Calculated properties

vdW-DF3-opt2 run on SrBi₂O₆ (strontium bismuth oxide) (space group P3̄1m, trigonal) finished: calculated energy band gap = 1.13 eV; vs experiment: optical gap 2.0 eV (diffuse reflectance)
DFT-LDA run on chromium diantimonide (space group Pnnm, orthorhombic) finished: calculated energy band gap = 0.05 eV; vs experiment: band gap 0.07 eV (marcasite)
evGW0 run on NaGe₃P₃ (space group Pmc2₁, orthorhombic), r²SCAN-relaxed geometry finished: calculated energy band gap = 2.10 eV; vs experiment: band gap 2.06 eV (powder, diffuse reflectance)
r²SCAN+D4 run on intermetallic RuGa₂ (space group Fddd, orthorhombic) finished: calculated energy band gap = 0.27 eV; vs experiment: band gap 0.42 eV
r²SCANh run on Na₆Si₃OS₈ (space group P2₁/c, monoclinic), r²SCAN-relaxed geometry finished: calculated energy band gap = 4.70 eV; vs experiment: Na6Si3OS8 (monoclinic): band gap 3.57 eV
G₀W₀@r²SCAN run on TlAsS2 (space group P21/c), on the r2SCAN+rVV10 structure finished: calculated energy band gap = 2.51 eV; vs experiment: band gap 1.8 eV (lorandite)
r²SCAN with spin-orbit coupling run on rock-salt lithium bromide, r²SCAN-relaxed geometry finished: calculated energy band gap = 5.70 eV; vs experiment: band gap 7.6 eV (rock salt, mostly low-temperature values)
revPBE+D3 run on alpha-Sn (space group Fd-3m) finished: calculated energy band gap = 0.00 eV; vs experiment: band gap 0 eV (at an unstated temperature)
DFT-LDA run on Ca₅B₃O₉F (space group Cm, monoclinic) finished: calculated energy band gap = 4.34 eV
G₀W₀@PBE run on Mg₃SrSiN₄ (space group I4₁/a, tetragonal), r²SCAN-relaxed geometry finished: calculated energy band gap = 4.02 eV; vs experiment: optical gap 3.9 eV (tetragonal, UCr4C4-type)
DFT (PBE) run on Ba2CoWO6 (space group Fm-3m) finished: calculated energy band gap = 0.10 eV; vs experiment: band gap 2.46 eV (powder, diffuse reflectance)